Q: What does WC give for Li2ZnSi (space group F-43m)?
A: The theoretical bandgap is 0.2 eV.

Task: estimate the r2SCAN meta-GGA result for Nb4CoPtAl6 (space group P-3m1) (under biaxial strain of -2.4% in the (0001) plane, other dimensions fixed).
Answer: D(E) averaged from about 0.4 eV below to about 0.4 eV above EF 0.527 states/eV per atom, strain energy 24.31 meV atom⁻¹ and mean in-plane normal stress in the tension-positive convention -11.11 GPa

Q: What does r²SCAN+rVV10 give for ordered GeSe0.75Te0.25 (space group Pm) (+1.6% uniaxial strain parallel to [010])?
A: The distance from Se to its farthest first-shell neighbor is 2.599 angstrom and the average transverse strain is -0.795 %.

Task: estimate the r2SCAN meta-GGA result for UCo2Ni2Sn (space group Imm2) (under biaxial strain of +3.6% in the (100) plane, other dimensions fixed) (remark: doubtful).
Answer: theoretical bandgap 0.0 eV

Q: What does r2SCAN meta-GGA give for Ba3In2As2P2 (space group Cm) ((001) biaxial strain, ε = -1.5%)?
A: The strain energy is 3.866 meV atom⁻¹ and the mean in-plane normal stress in the tension-positive convention is -1.270 GPa.

Task: estimate the r2SCAN meta-GGA result for face-centered tetragonal In.
Answer: average volume per atom 26 Å³/atom
When it is measured, the volume is 26.14 Å³/atom (diffraction).

Task: estimate the DFT (PBEsol) result for HfSc2PdCu2Zn3 (space group Amm2).
Answer: average volume per atom 16 Å³/atom

Task: estimate the CHGNet 0.3.0 (machine-learned potential) result for Gd2C (space group R-3m).
Answer: bulk elastic modulus 32 GPa

Q: What does PET-OMat-S (machine-learned potential) give for InGa2BAs4 (space group R3m)?
A: The arithmetic mean of the Voigt and Reuss shear moduli is 34.69 GPa, the E_VRH is 88.04 GPa, the elastic modulus C11 is 104.7 GPa, the elastic modulus C12 is 41.75 GPa, the elastic modulus C13 is 34.10 GPa and the elastic modulus C33 is 146.7 GPa.

Task: estimate the PET-OMat-S (machine-learned potential) result for Mo2Ni (space group I4/mcm) (remark: without LO-TO splitting).
Answer: ω_max(Γ) 330 cm⁻¹

Task: estimate the DFT-LDA result for TaSn2S6 (space group C2/m).
Answer: D(E) averaged from about 0.2 eV below to about 0.2 eV above EF 0.197 states/eV per atom

Task: estimate the PET-OMat-S+D3(BJ) (machine-learned potential) result for C8H6Se2 (space group P21/c) (external pressure of 3 GPa).
Answer: lowest zone-center optical phonon frequency (negative if imaginary) 43.68 cm⁻¹

Task: estimate the HSE06 hybrid DFT result for La3Te4 (space group I-43d).
Answer: theoretical bandgap 0.0 eV

Q: What does HSE06 hybrid DFT give for MnFe5Tl4 (space group P4/mmm) (keeping the MnFe5Al4 lattice) (remark: doubtful: a control may not isolate what it is meant to, or may not be quite as described)?
A: The net magnetization is 1.6 μ_B/atom.

Q: What does DFT (PBEsol) give for L12 AlCo3 ((001) biaxial strain, ε = +3%)?
A: The D(E) averaged from about 0.2 eV below to about 0.2 eV above EF is 1.552 states/eV per atom, the ⟨vF⟩ is 1.598 10⁵ m/s, the spin polarization near EF is -78.17 %, the maximum local spin moment is 1.474 μ_B, the MAE per atom (> 0 for easy axis) is 0.021 meV atom⁻¹ and the MAE density (easy axis if positive) is 0.314 MJ/m³.

Task: estimate the r²SCAN+rVV10 result for rhombohedral S (space group R-3) ((11-20) biaxial strain, ε = -2.25%).
Answer: median photon energy of the optical transitions 5.788 eV, strain energy 2.571 meV atom⁻¹ and mean in-plane normal stress in the tension-positive convention -0.786 GPa